DFT results

crystal, symmetry, case, observed, theory, remark, result
CsLi₂Sb, "Fm3̄m, no. 225", -, -, SCAN, -, volume 28 Å³ per atom
KAu₅, "P6/mmm, no. 191", -, volume 20.75 Å³/atom (diffraction), MACE-MPA-0 (machine-learned potential), -, volume 22 Å³ per atom
PbBrI, "P3m1, no. 156", +0.8% biaxial strain in the (0001) plane, -, r²SCANh, -, calculated band gap 3.3 eV
Ag₃Mo, "Fm3̄m, no. 225", -, -, DFT-PBE, not the ground state, density of states within about 0.2 eV of the Fermi level 1.237 states/eV per atom; mean Fermi velocity 1.574 10⁵ m/s; spin polarisation near the Fermi level 60.40 %; elastic constant C11 115.9 GPa; elastic constant C12 125.7 GPa; elastic constant C44 81.10 GPa
TaTi₃Si₄, "Pmmm, no. 47", +0.8% biaxial strain in the (001) plane, -, PET-OMAD-S (machine-learned potential), -, volume 15 Å³ per atom
HfVSe₂Te₂, -, "sheet, on the lattice of HfTaSe2Te2", -, DFT-PBE, doubtful, work function 5.1 eV
CaCr₂Ge₂, "Fddd, no. 70", -, -, DFT-PBE, -, energy of formation -0.1 eV per atom
ZnSnO₂, "I4mm, no. 107", -, -, DFT (LDA), -, elastic constant C11 131.9 GPa; elastic constant C12 134.0 GPa; elastic constant C13 56.83 GPa; elastic constant C33 169.5 GPa; elastic constant C44 27.12 GPa
SmMn9Sn4, I4/mcm, -, -, DFT-PBE, -, lattice constant a 8.622 Å; lattice constant c 12.48 Å
Cd₂STe, "P3m1, no. 156", "+3% biaxial strain in the (0001) plane, other dimensions held", -, PET-OMat-S (machine-learned potential), -, "energy relative to the unstrained cell 15.24 meV/atom; mean in-plane stress, positive in tension 2.449 GPa"
lithium sulphide (Li₂S), "Fm3̄m, no. 225", at 4 GPa, -, DFT-PBEsol, -, calculated band gap 3.1 eV
GaTe, -, sheet, -, DFT (LDA), -, lowest optical phonon at the zone centre (negative if imaginary) 46.27 cm⁻¹